* Pt4Ta3Nb (I4/mmm), on the lattice of Pt4NbV3: optPBE-vdW calculated bandgap energy 0.00 eV
* B4Sb3As (P-43m): DFT (r2SCAN) calculated bandgap energy 0.93 eV
* TiSnO4 (I-4m2): TASK calculated bandgap energy 3.20 eV
* MoVFeAl (P4mm), on the lattice of MoMnFeAl: mBEEF calculated bandgap energy 0.00 eV
* LaAl (I4/mmm, no. 139): LDA+SOC calculated bandgap energy 0.00 eV [expt.: LaAl (Cmcm): band gap = 0 eV (a metal, no gap)]
* Hf2N2S (P-3m1), +0.75% uniaxial strain along [0001]: PBE0 calculated bandgap energy 2.44 eV
* SiH3I (Pmn21), on the lattice of SiH3Br: HSE12s calculated bandgap energy 4.68 eV
* SrPdGa₃ (I4mm, no. 107): DFT (PBEsol) calculated bandgap energy 0.00 eV
* Tl₂ZrBr₆ (C2/m, no. 12): M05-2X calculated bandgap energy 6.28 eV
* CaZrHf₂O₇ (C2, no. 5): revM06 calculated bandgap energy 7.73 eV
* InGa3P2Sb2 (P-4m2), -3% biaxial strain in the (001) plane, other dimensions held: DFT (r2SCAN) calculated bandgap energy 0.58 eV
* BaTe₃ (Cmcm, no. 63): mTASK calculated bandgap energy 1.00 eV